First-principles data

Crystal; Symmetry; System; Theory; Remark; Mean atomic volume [Å³/atom]; expt.
Rb2Sn2PBi; P3m1; -; GGA-PBEsol; -; 35; -
Ni2AgAl5; P2; -; r2SCAN meta-GGA; -; 14; -
Ti₅Cd₂; C2/m, #12; -; GGA-PBEsol; -; 17; -
CaPbTe2; P4/mmm; -; r2SCAN meta-GGA; -; 34; -
Li₂AgAsSeS₃; Cm, #8; -; MACE-MPA-0 (machine-learned potential); -; 23; -
C₄H₁₀N₂S₄; P2₁/c, #14; -; rVV10; -; 12; -
Ta₄Pd₃Au; Pm, #6; -; GGA-PBEsol; -; 16; -
MoAl₂; I4/mmm, #139; -; r2SCAN meta-GGA; -; 15; -
V2Co; I4/mcm; -; GGA-PBEsol; -; 12; -
CsMg₄SbBi₂; P4/mmm, #123; -; r2SCAN meta-GGA; -; 33; -
Ge3SnHf2O9; P4/mmm; at 1.5 GPa; GGA-PBEsol; -; 13; -
Ba3CaAg4Se2Te2F4; I4mm; +2.4% biaxial strain in the (001) plane; r2SCAN meta-GGA; -; 23; -
ScAgLi2; Fm-3m; -; GGA-PBEsol; doubtful; 17; -
CaMoO4; I41/a; at 16 GPa; HSE06 hybrid DFT; -; 11; CaMoO4 (I41/a) at ambient pressure: volume = 12.98 Å³/atom (diffraction)
La₂YMn₄Sn₄; Immm, #71; at 2 GPa; r2SCAN meta-GGA; not the ground state; 23; -
SrIn₂; P6/mmm, #191; -; GGA-PBEsol; -; 29; -
FePt₈; I4/mmm, #139; -; EAM (force field); -; 15; -
Ti2S2TeSe; Pmc21; -; r2SCAN+D3(BJ); -; 22; -
Fe₄CoNi₁₅; P4/mmm, #123; -2% uniaxial strain along [110]; SevenNet-l3i5 (machine-learned potential); -; 11; -
MnFe2Ni; P4/mmm; -; r2SCAN+rVV10; doubtful; 12; -
Ti₂Tl₃; Fdd2, #43; -; r2SCAN meta-GGA; -; 21; -
HfMn₃Zn₈; P3m1, #156; -; MACE-MPA-0 (machine-learned potential); -; 15; -
Pd₄Cu₃Sn₂; C2/m, #12; -1% biaxial strain in the (100) plane; r2SCAN+D3(BJ)-ATM; -; 15; -
ordered Ga₀.₅In₁.₅NSb; Pm, #6; +2.4% uniaxial strain along [001]; r2SCAN meta-GGA; -; 22; -
CdI2-type SiS₂; -; -; PET-OMat-S+D3(BJ) (machine-learned potential); -; 18; SiS2 (I-42d): volume = 21.34 Å³/atom (diffraction)
Ni₅In₂; Cccm, #66; -1.5% biaxial strain in the (001) plane; r2SCAN meta-GGA; -; 13; -
Sc₂Ni₂Zn; Immm, #71; -1.5% biaxial strain in the (010) plane; PET-OMAD-S (machine-learned potential); -; 15; -
NbOBrI₂; C2/m, #12; -; r2SCAN+D3(BJ); -; 29; -
Ge; C2/m, #12; -; PET-OMat-S (machine-learned potential); -; 25; Ge (Fd-3m): volume = 22.64 Å³/atom (298 K, diffraction)
Ni₆InSn₂; C2/m, #12; -; GGA-PBEsol; -; 14; -
Ga3PAsSb; P3m1; P3m1 order with 25% unlike pairs; PET-MAD-S 1.6 (machine-learned potential); -; 24; -
Au₃BrI₂; Imm2, #44; -; GGA-PBEsol; -; 31; -